Simulation summary

According to DFT-PBE, Heusler AuCuZn2 in Fm-3m, #225 has an E_f of -0.15 eV/atom.

According to MACE-MPA-0+D3(BJ) (machine-learned potential), orthorhombic Cd4Hg4SSeTe6 in Pmm2, #25 has an E_f of -0.26 eV/atom.

According to DFT-r2SCAN, a sheet of HfVS4 in C2/m (1 layer) (remark: doubtful: it includes the strain energy of another functional's geometry) has an E_f of -1.35 eV/atom.

At the PET-MAD-S 1.6 (machine-learned potential) level, orthorhombic Cd5STe4 in Imm2, #44 shows an E_f of -0.61 eV/atom.

At the DFT-PBE level, WRuO4 in Cmmm (remark: doubtful: it includes the strain energy of another functional's geometry) shows an E_f of -1.52 eV/atom.

At the DFT-PBEsol level, monoclinic AlGa3PSb3 in Pm, #6 shows an E_f of -0.14 eV/atom.

At the PBE+D3(BJ) level, monoclinic BiSbTe3 in P21/m, #11 shows an E_f of -0.17 eV/atom.

At the DFT-PBE level, trigonal As3BiCa3P2Zn6 in P31m, #157 shows an E_f of -0.59 eV/atom.

At the RPBE level, orthorhombic CrMoO12W2 in Pmm2, #25 (remark: doubtful: it includes the strain energy of another functional's geometry) shows an E_f of -1.79 eV/atom.

At the MACE-MPA-0 (machine-learned potential) level, orthorhombic KO6Sn2Ti in Amm2, #38 shows an E_f of -2.01 eV/atom.

According to DFT-PBE, orthorhombic InLu3Pt3Sn2 in Amm2, #38 has an E_f of -1.00 eV/atom.

At the MACE-MPA-0 (machine-learned potential) level, orthorhombic Au2O3 in Fdd2, #43 shows an E_f of -0.18 eV/atom. Experimentally, Au2O3 (Fdd2) has a formation enthalpy of -13 kJ/mol (by differential scanning calorimetry).

According to DFT-PBE, monoclinic CSi6Sn5 in Cm, #8 has an E_f of 0.28 eV/atom.

At the DFT-PBE level, orthorhombic O4RuV in Cmmm, #65 (remark: doubtful: it includes the strain energy of another functional's geometry) shows an E_f of -1.63 eV/atom.

According to DFT-PBE, orthorhombic Al2Mg3S6 in Pnnm, #58 has an E_f of -1.26 eV/atom.

According to rev-vdW-DF2, PbGe3SSeTe2 in Pmm2 (remark: doubtful: it includes the strain energy of another functional's geometry) has an E_f of -0.28 eV/atom.

At the MACE-MPA-0 (machine-learned potential) level, Cd5Zn2S7 in R3m shows an E_f of -0.67 eV/atom.

At the DFT (LDA) level, Ag3CrO4Br in P4/nmm shows an E_f of -1.08 eV/atom.

According to PET-OMAD-S (machine-learned potential), orthorhombic AsCd in Pbca, #61 has an E_f of -0.05 eV/atom.

At the vdW-DF-cx level, orthorhombic GeO6Ti2 in C222, #21 shows an E_f of -2.68 eV/atom.

According to DFT-r2SCAN, tetragonal Au6Mo3Pt6W in I4mm, #107 (remark: doubtful: it includes the strain energy of another functional's geometry) has an E_f of 0.22 eV/atom.

According to SevenNet-l3i5 (machine-learned potential), La3LuO4Cl4 in I4mm has an E_f of -3.15 eV/atom.

At the DFT-r2SCAN level, orthorhombic CuNiZn2 in Pmmm, #47 (remark: doubtful: it includes the strain energy of another functional's geometry) shows an E_f of -0.17 eV/atom.

At the MACE-MPA-0 (machine-learned potential) level, trigonal Cd7Te8Zn in P3m1, #156 shows an E_f of -0.49 eV/atom.

According to revPBE, monoclinic KMnS2 in C2/c, #15 (remark: doubtful: it includes the strain energy of another functional's geometry) has an E_f of -0.92 eV/atom.

According to PET-OMAD-S (machine-learned potential), orthorhombic S3SeSn2 in Pmc21, #26 (remark: doubtful: it includes the strain energy of another functional's geometry) has an E_f of -0.41 eV/atom.

According to DFT-PBEsol, SrLaI4 in C2/c (remark: doubtful: it includes the strain energy of another functional's geometry) has an E_f of -1.88 eV/atom.

According to DFT-PBE, Zn2Al3CrS8 in R-3m has an E_f of -0.97 eV/atom.

At the DFT (LDA) level, tetragonal InTe in I4/mcm, #140 shows an E_f of -0.27 eV/atom. Measurements on it find a formation enthalpy of -17.2 kcal/mol (298 K).

According to MACE-MPA-0 (machine-learned potential), CaCu2O3 in Pmmn has an E_f of -1.50 eV/atom.

At the PW91 level, triclinic AgAl2CuS2Se2 in P1, #1 (remark: doubtful: it includes the strain energy of another functional's geometry) shows an E_f of -0.72 eV/atom.

According to DFT-PBE, Pt2Mo-type Ni2V has an E_f of -0.25 eV/atom.